compound, space group, system, measured, method, remark, result
Ta₂O₅, Pmmn, +2.25% (010) biaxial strain, -, CHGNet 0.3.0 (machine-learned potential), -, strain energy E_s 10.96 meV/atom; avg. in-plane stress (+ = tension) 4.880 GPa
O3-NaScO₂, R3̄m, +3% (0001) biaxial strain, unstrained NaScO2 (R-3m): volume = 11.77 Å³/atom (diffraction), PBEsol, -, mean atomic volume 12.2 Å³/atom
WMoP2Cl2, P-6m2, -, -, LDA, -, computed E_gap 0.00 eV
Pb₂ZrTiO₆, Amm2, -, -, HSE06, -, computed minimum vertical band gap 3.272 eV
BaAuBi, P6₃/mmc, -, volume = 31.84 Å³/atom (diffraction), PBEsol, -, mean atomic volume 31.6 Å³/atom
WVO4, P21/c, -, -, PBE, -, cell parameter a 5.569 Å; lattice parameter b 4.734 Å; lattice parameter c 5.608 Å; crystallographic density D_x 7.509 g/cc; mean nearest-neighbour distance 1.969 Å; lattice angle β of the conventional cell 116.6 deg
Sr2FeVO6, P4/mmm, -, -, PBEsol, -, cell parameter a 3.812 Å; lattice parameter c 7.600 Å; crystallographic density D_x 5.685 g/cc; mean nearest-neighbour distance 2.036 Å; shortest O–neighbor distance in the first coordination shell 1.850 Å; distance from oxygen to the furthest atom in its first coordination sphere 1.950 Å
AlB7N8, Cmm2, -1% uniaxial strain along [100], -, GFN1-xTB (tight binding), doubtful, electron effective mass m* 1.19 m₀
PbCdSTe, P4/mmm, -, -, PBE, -, cell parameter a 4.417 Å; lattice parameter c 5.873 Å; crystallographic density D_x 6.946 g/cc; mean nearest-neighbour distance 2.936 Å; shortest Cd–neighbor distance in the first coordination shell 2.936 Å; distance from cadmium to the furthest atom in its first coordination sphere 3.123 Å
GaAlPSb, Pmm2, -, -, LDA, -, transverse acoustic velocity v_T in polycrystalline form 2.986 km/s; θ_D^el 344.0 K
Mg₂FeClBr₅, P3m1, -, -, rVV10, -, mean atomic volume 25.5 Å³/atom
β-Cr2N, P-31m, +0.75% biaxial strain in the (0001) plane, -, PBEsol, -, density of electronic states g(E) within roughly 0.2 eV on either side of the Fermi level 0.993 states/eV per atom; strain energy E_s 1.331 meV/atom; avg. in-plane stress (+ = tension) 3.067 GPa
GaSc₂N₃, P3̄m1, -, -, MACE-MPA-0 (machine-learned potential), -, lowest ω_opt(Γ) (< 0 if imaginary) 104.0 cm⁻¹
SiMoN₂F₄, Amm2, cell parameters taken from GeMoN₂F₄, -, PBE+D3(BJ), -, computed E_gap 2.34 eV
Ga₄Sb₃As, Cm, -, -, MACE-MPA-0 (machine-learned potential), -, mean atomic volume 28.3 Å³/atom
1T-HfSe₂, -, -2% (0001) biaxial strain, -, PET-MAD-S 1.6+D3(BJ) (machine-learned potential), -, strain energy E_s 8.828 meV/atom; avg. in-plane stress (+ = tension) -2.946 GPa